Calculated properties

compound & space group & system & functional & remark & result & measured \\
\hline
TeSe₃O₈ & Ama2 & - & rVV10 & doubtful: the cell and its end members may not have kept one structure & energy of mixing from SeO2 and TeO2 in the P42/mbc structure 2.619 meV/atom & - \\
CuAgCdGeS2Te2 & P1 & - & HSE06 & - & volume 26 Å³/atom & - \\
Mg₂AlNO₂ & Cmc2₁ & - & r2SCAN & - & theoretical smallest direct gap 3.541 eV & - \\
gamma''-NbNi₃ & I4/mmm & +2% [001] uniaxial strain & r2SCAN+rVV10 & - & volume 12 Å³/atom & unstrained NbNi3 (I4/mmm): volume 12.14 Å³/atom (diffraction) \\
3C-SiC & F-43m & +4.5% biaxial strain in the (111) plane, other dimensions held & GFN1-xTB (tight binding) & - & energy relative to the unstrained cell 67.66 meV/atom; mean in-plane stress, positive in tension 19.36 GPa & - \\
Ga6Sb3Se2S & C2/m & - & SG4 & - & energy of formation -0.2 eV/atom & - \\
SrLi₆F₈ & R3̄ & - & PBEsol & without LO-TO splitting & top optical phonon 542 cm-1 & - \\
MoRh₃Ga₂ & P4/mmm & - & HSE06 & - & volume 14 Å³/atom & - \\
Cu₂CdSiSSe₃ & Cm & +0.8% [100] uniaxial strain & HSE06 & without LO-TO splitting & top optical phonon 475 cm-1 & - \\
B5N3P2 & Imm2 & - & PET-OMAD-S (machine-learned potential) & - & shear modulus (Hill average) 211.6 GPa; Young's modulus (Hill average) 493.9 GPa; Poisson's ratio (Hill average) 0.167; Vickers hardness (empirical estimate) 31.95 GPa; longitudinal speed of sound in a polycrystal 12.63 km/s; transverse speed of sound in a polycrystal 7.987 km/s & - \\
Rb₂BeCdAs₂ & P4̄m2 & - & r2SCAN & - & mean electron mass 0.24 m_e & - \\
PbSi₄C & Imm2 & - & PBEsol & - & energy of formation 0.5 eV/atom & - \\
Ga₃C & R3̄m & - & RPA@r2SCAN & doubtful: it includes the strain energy of another functional's geometry & energy of formation 0.4 eV/atom & - \\
TaRuNiCu & Pmmm & - & mBEEF & - & density of states within about 0.2 eV of the Fermi level 0.230 states/eV per atom; mean Fermi velocity 3.844 10⁵ m/s & - \\
GdVO₄ & P4/nbm & -1% [110] uniaxial strain & r2SCAN & - & largest spin moment on one atom 6.942 μB; energy relative to the unstrained cell 0.550 meV/atom; uniaxial stress, positive in tension -1.458 GPa & - \\
chalcopyrite ZnSiN₂ & - & (110) plane strained biaxially by -2% & PET-OMat-S (machine-learned potential) & - & energy relative to the unstrained cell 10.90 meV/atom; mean in-plane stress, positive in tension -8.444 GPa & - \\